As measured, undoped CdS (hexagonal (greenockite)) has a band gap of 2.42 eV (direct). According to HSE06 hybrid DFT, Sb substituting for Cd in rock-salt CdS (Fm-3m) (12.5% Sb) has a calculated width of the largest electronic gap close to EF of 0.434 eV and a calculated highest occupied to lowest unoccupied eigenvalue gap of 0.000 eV.
According to HSE06 hybrid DFT, YPdAs₂ (C2/m, no. 12) has a D(E) averaged from about 0.4 eV below to about 0.4 eV above EF of 0.505 states/eV per atom.
According to r2SCAN+SOC, the (10-10) surface plane of Ni₂Cu₇ (P-31m, no. 162) (3.7 Å thick layer) has a WF of 4.38 eV.
Measurements on CoB (Pnma) find a volume of 7.86 Å³/atom (diffraction). At the DFT (PBEsol) level, CoB (Cmcm) shows an average volume per atom of 7.6 Å3/atom.
At the r2SCAN meta-GGA level, the (110) surface plane of Cs₂TlMnCl₆ (Fm-3m, no. 225) (11.2 Å thick layer) shows an E_surf of 0.19 J m⁻².
According to HSE06 hybrid DFT, Hf4NbMoN6 (Amm2) has a heat of formation of -1.42 eV per atom.
At the r2SCAN meta-GGA level, Y5AgSeS3 (Cm) shows a D(E) averaged from about 0.4 eV below to about 0.4 eV above EF of 0.462 states/eV per atom and a ΔE_mix vs. C2/m Y₅AgSe₄ and C2/m Y₅AgS₄ of 2.493 meV per atom.
According to r2SCAN meta-GGA, La2AgAl7 (P-4m2) has a lattice parameter a of 4.369 Å and a c-axis length of 11.07 Å.